{"compound": "Li₃Ga", "space_group": "Fm3̄m, No. 225", "method": "PBEsol", "density ρ [g/cm3]": 2.423}
{"compound": "Co₂HfPt₂", "space_group": "I4/mmm, No. 139", "method": "PET-OMat-S (machine-learned potential)", "cell volume per atom [A^3/atom]": 16}
{"compound": "ordered W₀.₂₅Mo₀.₇₅S₂", "space_group": "Imm2, No. 44", "system": "-0.75% biaxial strain in the (010) plane", "method": "GFN1-xTB (tight binding)", "remark": "doubtful: it relaxed to a cell whose proportions differ from the given one's by over 8%", "E_strained − E_unstrained [meV atom⁻¹]": 1.248, "direction-averaged in-plane stress σ_ip (positive for tension) [GPa]": -1.538}
{"compound": "InAlPAs", "space_group": "P3m1", "system": "+1.5% uniaxial strain along [11-20]", "method": "GW (G₀W₀@PBE)", "calculated VBM–CBM gap [eV]": 1.0}
{"compound": "CsFeGaF6", "space_group": "Imma", "method": "r2SCAN", "net magnetic moment μ [μ_B/atom]": 0.0}
{"compound": "Cs₄GaPCl₁₂", "space_group": "R3̄m, No. 166", "method": "PBE", "remark": "doubtful: it includes the strain energy of another functional's geometry", "ΔE_f [eV atom⁻¹]": -1.4}
{"compound": "ScPb₂NbO₆", "space_group": "Amm2, No. 38", "system": "+2% biaxial strain in the (001) plane", "method": "MACE-MPA-0 (machine-learned potential)", "cell volume per atom [A^3/atom]": 15}
{"compound": "ferroelectric LiTaO₃", "space_group": "R3c, No. 161", "system": "+1.2% biaxial strain in the (11-20) plane", "measured": "unstrained LiTaO3 (R3c): smallest direct gap = 4.9 eV (298 K)", "method": "HSE06@PBE", "calculated smallest valence-to-conduction band gap at the same k-point [eV]": 5.557}
{"compound": "InGa₂ScN₄", "space_group": "P3m1, No. 156", "method": "PW91", "calculated VBM–CBM gap [eV]": 1.2}
{"compound": "Ba₃O₂S", "space_group": "I4/mmm, No. 139", "method": "PBEsol", "lowest zone-centre optic mode frequency (negative when imaginary) [cm-1]": -109.2}
{"compound": "Hf₃VS₈", "space_group": "P2/m, No. 10", "system": "+2% uniaxial strain along [010]", "method": "PBE+D3(BJ)", "lattice parameter a [Å]": 6.085, "unit cell dimension b [Å]": 3.591, "cell parameter along the c axis [Å]": 11.32, "density ρ [g/cm3]": 5.660, "average nearest-neighbor distance [Å]": 2.482, "shortest V nearest-neighbour distance [Å]": 2.417}
{"compound": "InGa2AlAs4", "space_group": "P-4m2", "system": "-3.6% uniaxial strain along [100]", "method": "r2SCAN", "cell volume per atom [A^3/atom]": 24}
{"compound": "wurtzite InSb", "space_group": "P63mc", "system": "+1% biaxial strain in the (11-20) plane", "method": "PBE", "lowest zone-centre optic mode frequency (negative when imaginary) [cm-1]": 30.74}
{"compound": "ordered Ta₀.₅Nb₀.₅N", "space_group": "C2/m, No. 12", "system": "-1.6% uniaxial strain along [100]", "method": "r2SCAN", "lattice parameter a [Å]": 10.17, "unit cell dimension b [Å]": 3.126, "cell parameter along the c axis [Å]": 5.480, "density ρ [g/cm3]": 11.64, "average nearest-neighbor distance [Å]": 2.136, "shortest N nearest-neighbour distance [Å]": 2.058}
{"compound": "VMoSi₂", "space_group": "Pmmm, No. 47", "method": "SCAN", "ΔE_f [eV atom⁻¹]": -0.2}
{"compound": "Ba₂TiRuO₆", "space_group": "P4/mmm, No. 123", "system": "-3% biaxial strain in the (001) plane", "method": "LDA", "DOS within ~0.2 eV of E_F [states/eV per atom]": 0.332, "max. atomic spin moment m_s [Bohr magnetons]": 0.000}
{"compound": "RbGaF₄", "space_group": "I4̄m2, No. 119", "method": "PBEsol", "ΔE_f [eV atom⁻¹]": -2.7}
{"compound": "Mg3ZnO4", "space_group": "P-43m", "system": "-0.5% biaxial strain in the (001) plane", "method": "PBE", "density ρ [g/cm3]": 3.442, "average nearest-neighbor distance [Å]": 1.990, "shortest O nearest-neighbour distance [Å]": 1.986, "distance from oxygen to the furthest atom in its first coordination sphere [Å]": 2.017, "strain perpendicular to the (001) plane [%]": 0.700}
{"compound": "BaSnO₂Cl₂", "space_group": "P4mm, No. 99", "method": "PBE", "remark": "doubtful", "DOS within ~0.2 eV of E_F [states/eV per atom]": 0.094}
{"compound": "ordered W₀.₅Mo₀.₅Se₂", "space_group": "P6̄m2, No. 187", "system": "+2.4% biaxial strain in the (0001) plane, other dimensions held", "measured": "W0.5Mo0.5Se2 (monolayer, P63/mmc): optical gap = 1.57 eV (monolayer, 300 K, photoluminescence)", "method": "GW (G₀W₀@PBE)", "remark": "doubtful", "calculated VBM–CBM gap [eV]": 1.6}
{"compound": "InSbTe₃", "space_group": "Cc, No. 9", "method": "PBE", "cell volume per atom [A^3/atom]": 38}
{"compound": "orthorhombic ZnSiN₂", "system": "+2.4% biaxial strain in the (010) plane", "method": "r2SCAN", "E_strained − E_unstrained [meV atom⁻¹]": 15.39, "direction-averaged in-plane stress σ_ip (positive for tension) [GPa]": 9.982}
{"compound": "Hf₂Si₃C₅", "space_group": "P3m1, No. 156", "system": "+3% biaxial strain in the (11-20) plane", "method": "PBEsol", "cell volume per atom [A^3/atom]": 13}
{"compound": "zinc-blende ZnS", "measured": "band gap = 3.54 eV (zincblende, 300 K, direct)", "method": "r2SCAN+D3(BJ)-ATM+SOC", "calculated VBM–CBM gap [eV]": 2.7}